Compound & Space group & Case & Method & Remark & Result & expt. \\
\hline
GeSi6C & R3m & at a pressure of 15 GPa & PBEsol & - & volume 16.0 Å^3/atom & - \\
LaCo2As2 & Fmmm & - & SevenNet-0 (machine-learned potential) & - & volume 17.4 Å^3/atom & LaCo2As2 (I4/mmm): volume = 17.21 Å³/atom (298 K, diffraction) \\
Fr3CsBr4Cl4 & Amm2 & - & B3PW91 & doubtful: it includes the strain energy of another functional's geometry & E_mix (ref. FrBrCl and CsBrCl, both C2/m) -0.049 meV/atom & - \\
cadmium selenide (CdSe) & R3m & - & HSE06 & - & calculated minimum direct band gap 1.509 eV & CdSe (P63mc): band gap = 1.7 eV (bulk) \\
titanium tantalum nitride (Ti5TaN6) & P-3m1 & - & r2SCAN & - & volume 9.7 Å^3/atom & - \\
KBr2 & C2/m & +4.5% biaxial strain in the (100) plane & HSE06 & - & calculated minimum direct band gap 3.413 eV; E(ε) − E(0) 5.940 meV/atom; mean in-plane normal stress in the tension-positive convention 0.544 GPa & - \\
Mg2SiGeSb4 & I-4 & - & B1WC & - & calculated VBM–CBM gap 1.22 eV & - \\
NbTa3 intermetallic & Immm & at a pressure of 8 GPa & r2SCAN & without LO-TO splitting & highest phonon wavenumber at q = 0 (without LO–TO splitting) 206 1/cm & - \\
In3AlAs2Sb2 & Cmm2 & - & BEEF-vdW & - & E_f -0.17 eV/atom & - \\
indium aluminum gallium oxide (In4Al3GaO12) & P-1 & - & SevenNet-0 (machine-learned potential) & - & volume 10.4 Å^3/atom & - \\
potassium lithium selenide (KLiSe) & P4/nmm & at a pressure of 3 GPa & PBE0@PBE & - & calculated minimum direct band gap 4.796 eV & - \\
magnesium silver phosphide (MgAgP) & P4/nmm & - & r2SCAN & - & density ρ 5.115 g cm⁻³; mean distance to the closest neighbouring atom 2.617 Å; unit-cell edge length a 3.959 Å; c lattice constant 6.760 Å; mean distance between the phosphorus site and the 9 closest atoms 2.756 Å & - \\